Calculated properties

[LDA] Mn6InSnC2 in P4/mmm: magnetic moment per atom = 0.7 μB per atom
[LDA (VWN)] manganese bromide (MnBr2) in C2/m, +4.5% [010]/[001] shear strain: magnetic moment per atom = 0.0 μB per atom
[PBE0] NaMnBi in P4/nmm, +1.5% equibiaxial strain in (110): magnetic moment per atom = 0.0 μB per atom
[PBE] FeMnSSe in R3m: magnetic moment per atom = 1.2 μB per atom
[LDA] L10 iron platinum: magnetic moment per atom = 1.5 μB per atom; vs measured: net moment 1.7 μB/atom
[PBE] MnNiP in P-62m: magnetic moment per atom = 0.7 μB per atom
[PBE] ZrTiN2 in P-6m2: magnetic moment per atom = 0.1 μB per atom
[PBE] BaMnS3 in P6_3/mmc: magnetic moment per atom = 0.6 μB per atom
[optB88-vdW] Co3Au in Pm-3m: magnetic moment per atom = 1.2 μB per atom
[r2SCAN+rVV10] spinel MgTi2O4: magnetic moment per atom = 0.3 μB per atom
[PBE+U] MnGaB3O7 in Cmme: magnetic moment per atom = 0.0 μB per atom
[LDA] Fe2CoNi in P4/mmm: magnetic moment per atom = 1.6 μB per atom
[PBE] RbKMnF4 in I4mm, +1.5% equibiaxial strain in (100): magnetic moment per atom = 0.7 μB per atom
[PBE+U] ScCuCr3O8 in P6_3mc: magnetic moment per atom = 0.5 μB per atom
[PBEsol] Be2TaVP2 in P-6m2: magnetic moment per atom = 0.1 μB per atom
[MS2] Ba2RuNbO6 in P4/mmm: magnetic moment per atom = 0.1 μB per atom